crystal; space group; case; theory; remark; highest Γ-point phonon frequency [cm-1]; measured
RuCu₂Al₆; I4/mmm; -; MACE-MPA-0 (machine-learned potential); without LO-TO splitting; 314; -
CuAu-ordered InGaSb₂; P4̄m2; +2% axial strain along [110] at fixed cross-section; PET-OMat-S (machine-learned potential); without LO-TO splitting; 185; -
Ge2SSe; -; sheet, +1% biaxial strain in its plane; WC; without LO-TO splitting; 311; -
tetragonal barium titanate; P4mm; cell parameters taken from PbTiO₃; DFT (PBEsol); without LO-TO splitting; 568; unstrained BaTiO3 (P4mm): highest zone-centre phonon 519 cm⁻¹ (polycrystal, Raman)
tin dioxide; P3₁21; -; DFT (PBEsol); without LO-TO splitting; 752; SnO2 (rutile, P42/mnm): highest zone-centre phonon 776 cm⁻¹ (B2g Raman)
CdMg₂Se₃; P3̄m1; -; DFT (PBE); without LO-TO splitting; 301; -
FePtNi₂; P2/m; -; SevenNet-0 (machine-learned potential); without LO-TO splitting; 239; -
B1 cadmium oxide; -; external pressure of 6 GPa; TPSS; without LO-TO splitting; 296; CdO (rocksalt, Fm-3m) at ambient pressure: highest zone-centre phonon 262 cm⁻¹ (infrared measurements)
zinc blende indium nitride; -; -; DFT (PBE); without LO-TO splitting; 432; InN (F-43m): highest zone-centre phonon 457 cm⁻¹ (film, Raman scattering)
Sn3N4; P31c; -; SevenNet-l3i5 (machine-learned potential); without LO-TO splitting; 699; -
Li₂IrGa; F4̄3m; -; DFT (PBEsol); without LO-TO splitting; 447; -
TaNbN2; C2; -; PET-OMat-S+D3(BJ) (machine-learned potential); without LO-TO splitting; 596; -
Ir₂Pd; I4/mmm; -; DFT (PBEsol); without LO-TO splitting; 195; -
half-Heusler VFeSb; -; -; PET-OMat-S (machine-learned potential); without LO-TO splitting; 276; -
SnSi₅C₆; P3m1; -; MACE-MPA-0 (machine-learned potential); without LO-TO splitting; 842; -
O1-nickel dioxide; P3̄m1; (0001) in-plane biaxial strain of -1.5%; PET-OMAD-S+D3(BJ) (machine-learned potential); without LO-TO splitting; 659; -
CdCl2; R-3m; +0.75% biaxial strain in the (0001) plane; rev-vdW-DF2; without LO-TO splitting; 222; -
InBPAs; R3m; -; DFT-LDA; without LO-TO splitting; 727; -
Ru₂FePb; Fm3̄m; -; SevenNet-l3i5 (machine-learned potential); without LO-TO splitting; 170; -
ZrSSe; P3m1; uniaxial strain ε = +1.2% along [112̄0]; GFN1-xTB (tight binding); "doubtful: it relaxed to a cell whose proportions differ from the given one's by over 8%; without LO-TO splitting"; 245; -
α-tungsten trioxide; P4/nmm; -; DFT-LDA; without LO-TO splitting; 1070; -
InAlO₃; P6₃/mmc; (0001) in-plane biaxial strain of +1%; DFT (PBEsol); without LO-TO splitting; 766; -
Mg2AsCl; P3m1; +1.2% biaxial strain in the (0001) plane; DFT (PBEsol); without LO-TO splitting; 329; -
SnGeSi4N8; Pm; -; GFN1-xTB (tight binding); without LO-TO splitting; 917; -
Cd₂SeTe; R3m; (0001) in-plane biaxial strain of +1.5%; Stillinger-Weber (force field); without LO-TO splitting; 237; -
CrNbSe₄; Cmmm; -; MACE-MPA-0 (machine-learned potential); without LO-TO splitting; 215; -
PtNiSi₄; R3̄m; -; MACE-MPA-0 (machine-learned potential); without LO-TO splitting; 320; -
ZrTeO4; Cmmm; -; DFT (PBEsol); without LO-TO splitting; 680; -
SnSi₃; R3m; cell parameters taken from GeSi₃; GFN1-xTB (tight binding); without LO-TO splitting; 512; -
potassium lutetium sulfide; R3̄m; -; DFT (PBE); without LO-TO splitting; 274; highest zone-centre phonon 287 cm⁻¹ (single crystal, 300 K, Raman)
Sr₂HfNbO₆; P4/mmm; -; DFT (PBEsol); without LO-TO splitting; 793; -
Cd₃Zn₂S₃Se₂; Cm; -; DFT (PBEsol); without LO-TO splitting; 313; -